First-principles data

## Ba3In4O9 (No. 146)
r²SCAN results
theoretical electronic band gap: 2.32 eV

## fcc calcium (No. 225), +3% uniaxial strain along [111]
HSE06 results
theoretical electronic band gap: 0.00 eV
lab value: unstrained Ca (Fm-3m): band gap = 0 eV (a metal, no gap)

## GeSi5N8 (F-43m), at 6 GPa
v2-sregTM results
theoretical electronic band gap: 3.79 eV

## CuAuAg4 (No. 12)
r²SCAN results
theoretical electronic band gap: 0.00 eV

## Cs2SeCl4Br2 (No. 139), -1.5% biaxial strain in the (001) plane
DSH results
theoretical electronic band gap: 3.89 eV

## Na3BiS4 (I-42m), on the lattice of Ag3BiS4
evGW@r²SCAN results
theoretical electronic band gap: 3.87 eV

## LiSnBr3 (No. 11)
GAM results
theoretical electronic band gap: 2.48 eV

## ordered In0.5Al0.5Te (No. 12)
vdW-DF3-opt1 results
theoretical electronic band gap: 0.71 eV

## Pd5In7 (No. 107)
vdW-DF results
theoretical electronic band gap: 0.00 eV

## NaAgTe (No. 216)
mTASK results
theoretical electronic band gap: 1.83 eV

## SrPbS2 (No. 166)
DD-r²SCANH results
theoretical electronic band gap: 2.81 eV

## ordered AgBr0.5Cl0.5 (No. 65)
AM05 results
theoretical electronic band gap: 1.13 eV

## HfZrPtS6 (No. 156), +2.25% biaxial strain in the (0001) plane
M08-SO results
theoretical electronic band gap: 3.59 eV

## Cd4HgSTe4 (No. 160)
TPSS results
remark: doubtful: the gap is so narrow that the bands may be crossed or inverted
theoretical electronic band gap: 0.14 eV

## Sc6YInO12 (No. 148)
TPSS results
theoretical electronic band gap: 4.29 eV

## SrRuTeO6 (No. 149), -1.6% uniaxial strain along [0001]
HSE06 results
theoretical electronic band gap: 1.90 eV

## Ba2BiSbO6 (No. 12), +3% uniaxial strain along [100]
M06-SX results
theoretical electronic band gap: 3.10 eV

## L12 Fe3Ga (Pm-3m), +4.5% shear strain between [001] and [110]
rMS-RPBEl results
theoretical electronic band gap: 0.00 eV

## BeCd5Se2Te4 (P3m1)
HSE06 results
theoretical electronic band gap: 1.11 eV

## Mg2ZnO3 (No. 129), -1.5% uniaxial strain along [100]
ωB97X results
theoretical electronic band gap: 9.14 eV

## Ta2Se (P4/nmm), -1.6% uniaxial strain along [110]
rVV10 results
theoretical electronic band gap: 0.00 eV
lab value: unstrained Ta2Se (P4/nmm): band gap = 0 eV (a metal, no gap)

## SrScAgTe3 (No. 63)
HSE06 results
theoretical electronic band gap: 1.13 eV

## Pb2ZnSSe2 (No. 44)
HSEsol+SOC results
theoretical electronic band gap: 0.00 eV

## AlTe (R3m)
r²SCAN50 results
theoretical electronic band gap: 3.42 eV

## Hg2SnGeSb4 (No. 82)
PBEsol results
theoretical electronic band gap: 0.00 eV

## HfSiC2 (P63mc), at 2.5 GPa
DD-r²SCANH results
theoretical electronic band gap: 1.79 eV

## HfSn3O8 (No. 115), -1.5% uniaxial strain along [001]
HSE06 results
theoretical electronic band gap: 4.02 eV

## LaTiPd2 (No. 123)
HSE06 results
theoretical electronic band gap: 0.00 eV

## PdCoO2 delafossite, -1.6% biaxial strain in the (10-10) plane
LDA results
theoretical electronic band gap: 0.00 eV
lab value: unstrained PdCoO2 (delafossite, R-3m): band gap = 0 eV (metallic, no gap)

## ordered Zn0.5Cd0.5P2 (No. 7)
HSE06 results
theoretical electronic band gap: 2.13 eV

## TaNb2CN2 (Amm2)
HSE12s+SOC results
theoretical electronic band gap: 0.00 eV

## CuAu-ordered copper indium sulfide
AM05 results
remark: doubtful: the gap is so narrow that the bands may be crossed or inverted
theoretical electronic band gap: 0.05 eV
lab value: CuInS2 (phase not stated): band gap = 1.55 eV (77 K)